{"formula": "YTl3Br6", "sg": "P21/c, #14", "xc": "r2SCAN+rVV10", "mean atomic volume [Å³/atom]": 34}
{"formula": "Ni3O4", "sg": "Fd-3m", "xc": "r2SCAN+U", "mean atomic volume [Å³/atom]": 10}
{"formula": "Sn2NaCsSe5", "sg": "Cc, #9", "xc": "DFT-PBEsol", "mean atomic volume [Å³/atom]": 31}
{"formula": "LuRbSe2", "sg": "R-3m, #166", "xc": "r2SCAN+rVV10", "mean atomic volume [Å³/atom]": 29, "lab value": "volume 29.06 Å³/atom (153 K, diffraction)"}
{"formula": "ReNiAc2O6", "sg": "P21/c, #14", "xc": "r2SCAN+U", "mean atomic volume [Å³/atom]": 13}
{"formula": "MgAgAs-type PtLuSb", "xc": "DFT-r2SCAN", "mean atomic volume [Å³/atom]": 23}
{"formula": "AlCuTm", "sg": "Cmcm, #63", "xc": "DFT-r2SCAN", "mean atomic volume [Å³/atom]": 18}
{"formula": "BeF2", "sg": "I-42d, #122", "xc": "DFT-HSE06", "mean atomic volume [Å³/atom]": 13, "lab value": "BeF2 (P6222): volume 12.43 Å³/atom (diffraction)"}
{"formula": "Al15V3Ta2", "sg": "I4/mmm, #139", "xc": "DFT-PBE", "mean atomic volume [Å³/atom]": 15}
{"formula": "TlCsI4", "sg": "P6222, #180", "xc": "DFT-PBE", "mean atomic volume [Å³/atom]": 76}
{"formula": "PtLa2Si2", "sg": "C2/m, #12", "xc": "DFT-PBEsol", "mean atomic volume [Å³/atom]": 23}
{"formula": "Al4NiCe", "sg": "Cmcm, #63", "xc": "DFT-r2SCAN", "mean atomic volume [Å³/atom]": 18, "lab value": "volume 18.17 Å³/atom (diffraction)"}